Computed values

When a (100)-oriented Ga2Zn2K surface (space group P4/nmm) (slab thickness = 6.7 Å) is calculated with DFT (LDA), the work function φ is 3.08 eV.
Measurements on TiO2 (phase not stated) find an ionisation energy of 7.3 eV. When the (100) surface of TiO2(B) (space group C2/m) (11.5 Å film) is calculated with DFT-r2SCAN, the ionisation energy is 7.82 eV.
We ran PET-OMat-S (machine-learned potential) on a (101)-oriented L10 FeNi surface (slab thickness = 10.3 Å) and found that its surface energy per unit area is 2.15 J/m2.
We ran DFT-PBE on TiZr2HfSi4 (space group Pm) and found that its average volume per atom is 16.9 Å3/atom.
When SnSi2O6 (space group C2) is calculated with DFT-PBEsol, the ΔE_f is -2.37 eV atom⁻¹.
Experimentally, GaCsSe3 (P21/c) has a volume of 32.34 Å³/atom (diffraction). When GaCsSe3 (space group P21/c) is calculated with DFT-PBEsol, the average volume per atom is 31.6 Å3/atom.
Measurements on SrBiS2F (P4/nmm) find a volume of 22.98 Å³/atom (300 K, diffraction). When SrBiS2F (space group P4/nmm) is calculated with r²SCAN+D3(BJ), the average volume per atom is 22.6 Å3/atom.
When Ge7C (space group P-3m1) is calculated with DFT-PBEsol, the N(E) within ~0.4 eV of E_F is 0.127 states/eV per atom.
As measured, Cu (Fm-3m) has a volume of 11.81 Å³/atom (diffraction). We ran EAM (force field) on hcp Cu (space group P63/mmc) and found that its average volume per atom is 11.9 Å3/atom.
We ran BLYP on the (001) surface of GeSi2 (space group C2/c) (16.2 Å film, hydrogen-capped) and found that its electron affinity is 3.53 eV.
When a substitutional Ge impurity at the P site in In4PAs2Sb (space group P3m1) (1-in-4 replacement) is calculated with LAK (remark: doubtful: it includes the strain energy of another functional's geometry), the substitution energy E_sub is 1.17 eV.
We ran DFT-PBE on a neutral P interstitial in InAl3PAs3 (space group Pm) (supercell of 32 atoms) (remark: doubtful) and found that its total spin magnetic moment of the cell is 0.906 Bohr magnetons.